DFT-r2SCAN predicts that Ruddlesden-Popper PbBa₂O₄ has a volume of 18 A^3/atom. In experiments on it, the volume is 17.53 Å³/atom (diffraction).
r²SCAN+rVV10 gives ordered In₀.₅Al₀.₅P (space group Pmc2₁) a volume of 23 A^3/atom.